DFT results

Within DFT (PBE), marcasite-type OsP2 is found to have a unit cell dimension a of 5.129 Å, a lattice constant b of 5.937 Å and a c-axis lattice parameter of 2.948 Å. Experimentally, it has a = 5.101, b = 5.902, c = 2.918 Å (diffraction, on the paper's own axes). trigonal SrBi2O6 [#162] was studied in DFT (PBEsol), where its unit cell dimension a equals 5.581 Å and its c-axis lattice parameter equals 5.344 Å. Experiment gives SrBi2O6 (P-31m) a = 5.541, c = 5.34 Å (diffraction). Within DFT (PBE), the Zn_Ni defect in orthorhombic CoNiSi2 [#25] (x_Zn = 12.5%) is found to have a unit cell dimension a of 2.964 Å, a lattice constant b of 3.305 Å, a c-axis lattice parameter of 4.742 Å, an avg. dopant–NN distance (6 neighbors) of 2.507 Å and an atomic volume change ΔΩ/Ω_0 of 1.377 %. SnPtSe4 [C2/m] was studied in PBE+D3(BJ), where its unit cell dimension a equals 12.73 Å, its lattice constant b equals 3.812 Å, its c-axis lattice parameter equals 6.581 Å, its D_calc equals 7.613 g/cm3, its mean nearest-neighbour (NN) spacing equals 2.564 Å and its lattice parameter β (conventional cell) equals 120.7 deg. Within DFT (PBEsol), Ga substituting for Cd (site 1 of 3) in CdZnO2 [Cm] (11.1% Ga) is found to have a unit cell dimension a of 12.31 Å, a lattice constant b of 3.375 Å, a c-axis lattice parameter of 8.149 Å, an avg. dopant–NN distance (4 neighbors) of 1.879 Å and an atomic volume change ΔΩ/Ω_0 of -1.788 %. Within DFT (PBEsol), wurtzite MgS [#186] is found to have a unit cell dimension a of 4.025 Å, a c-axis lattice parameter of 6.417 Å, a D_calc of 2.079 g/cm3, a mean nearest-neighbour (NN) spacing of 2.444 Å and an average nearest-neighbor distance around Mg (CN = 4) of 2.446 Å. Measurements on MgS (Fm-3m) find a density of 2.68 g/cm³ (pycnometry). tetragonal Co2HfSi2 [#139] was studied in DFT (PBE), where its unit cell dimension a equals 3.727 Å, its c-axis lattice parameter equals 9.607 Å, its D_calc equals 8.772 g/cm3, its mean nearest-neighbour (NN) spacing equals 2.366 Å and its minimum distance between any two atoms equals 2.237 Å. monoclinic ordered GaP0.5As0.5 [#8] was studied in r2SCAN meta-GGA, where its unit cell dimension a equals 13.03 Å, its lattice constant b equals 3.930 Å and its c-axis lattice parameter equals 6.807 Å. Within DFT (PBEsol), rhombohedral GeSe [R3m] is found to have a unit cell dimension a of 3.916 Å, a c-axis lattice parameter of 9.836 Å, a D_calc of 5.782 g/cm3, a mean nearest-neighbour (NN) spacing of 2.662 Å and an average nearest-neighbor distance around Se (CN = 6) of 2.799 Å. When it is measured, c = 10.01 Å (powder XRD). When GeSe (Pnma) is measured, the density is 5.6 g/cm³. tetragonal PtCo2NiAl4 [#123] was studied in DFT (PBE), where its unit cell dimension a equals 2.834 Å, its c-axis lattice parameter equals 12.45 Å, its D_calc equals 7.964 g/cm3, its mean nearest-neighbour (NN) spacing equals 2.509 Å and its average nearest-neighbor distance around Pt (CN = 14) equals 2.819 Å. Within DFT (PBE), Nb substituting for Sc in ScTa2V [Pmm2] (1 in 8) is found to have a unit cell dimension a of 3.332 Å, a lattice constant b of 4.757 Å, a c-axis lattice parameter of 4.575 Å, an avg. dopant–NN distance (14 neighbors) of 2.996 Å and an atomic volume change ΔΩ/Ω_0 of -0.532 %. Within DFT (PBE), a nanosheet of Ge4H is found to have a unit cell dimension a of 4.067 Å and an out-of-plane distance between the outermost atoms of 13.82 Å. Within DFT (PBE), NbW4 [R-3m] is found to have a unit cell dimension a of 4.531 Å and a c-axis lattice parameter of 13.88 Å. As substituting for Ge in GeSi4 [C2/m] (1 in 6) was studied in DFT (PBEsol), where its unit cell dimension a equals 6.708 Å, its lattice constant b equals 3.867 Å, its c-axis lattice parameter equals 15.90 Å, its avg. dopant–NN distance (4 neighbors) equals 2.421 Å and its atomic volume change ΔΩ/Ω_0 equals -0.372 %. Within DFT (PBEsol), ScBSe3 [I-4m2] is found to have a unit cell dimension a of 3.579 Å, a c-axis lattice parameter of 15.51 Å, a D_calc of 4.895 g/cm3, a mean nearest-neighbour (NN) spacing of 2.296 Å and a minimum distance between any two atoms of 2.140 Å. Within PBE+D3(BJ), the As_Se defect (site 4 of 4) in trigonal TaSSe [#156] (sublattice concentration 1/12) is found to have a unit cell dimension a of 3.364 Å, a c-axis lattice parameter of 23.94 Å, an avg. dopant–NN distance (3 neighbors) of 2.599 Å and an atomic volume change ΔΩ/Ω_0 of -1.371 %. Within DFT (PBEsol), InB2N3 [Cmc21] is found to have a unit cell dimension a of 2.779 Å, a lattice constant b of 16.16 Å and a c-axis lattice parameter of 4.424 Å. Within DFT (PBEsol), the Ni_Fe defect (15-fold site) in barringerite (Fe2P) (x_Ni = 8.33%) is found to have a unit cell dimension a of 5.720 Å, a c-axis lattice parameter of 3.398 Å, an avg. dopant–NN distance (15 neighbors) of 2.651 Å and an atomic volume change ΔΩ/Ω_0 of -0.039 %. Within DFT (PBEsol), the Pb_Hf defect in tetragonal HfZrTi2N4 [#139] (sublattice concentration 1/4) is found to have a unit cell dimension a of 4.441 Å, a c-axis lattice parameter of 8.828 Å, an avg. dopant–NN distance (6 neighbors) of 2.305 Å and an atomic volume change ΔΩ/Ω_0 of 2.888 %. Within DFT (PBE), a (010) film of Ca2AgSi (about 8 Å thick (on the ordered crystal's own axes)) is found to have a unit cell dimension a of 4.581 Å, a lattice constant b of 11.37 Å, a mean nearest-neighbour (NN) spacing of 2.808 Å and an out-of-plane distance between the outermost atoms of 6.188 Å. monoclinic Nb2CN [#6] was studied in r2SCAN meta-GGA, where its unit cell dimension a equals 6.295 Å, its lattice constant b equals 3.150 Å and its c-axis lattice parameter equals 8.925 Å. Within DFT (PBEsol), Mn2SSe [C2/m] (under +3.6% of biaxial strain in the (11-20) plane ({110} on the underlying cubic axes)) (remark: not the ground state) is found to have a unit cell dimension a of 6.426 Å, a lattice constant b of 3.513 Å and a c-axis lattice parameter of 6.445 Å. InGaTe2 [R-3m] was studied in DFT (PBEsol), where its unit cell dimension a equals 4.226 Å, its c-axis lattice parameter equals 20.78 Å, its D_calc equals 6.816 g/cm3, its mean nearest-neighbour (NN) spacing equals 2.968 Å and its minimum distance between any two atoms equals 2.944 Å. hexagonal La2NiSi3 [#187] was studied in DFT-LDA, where its unit cell dimension a equals 4.025 Å and its c-axis lattice parameter equals 8.510 Å.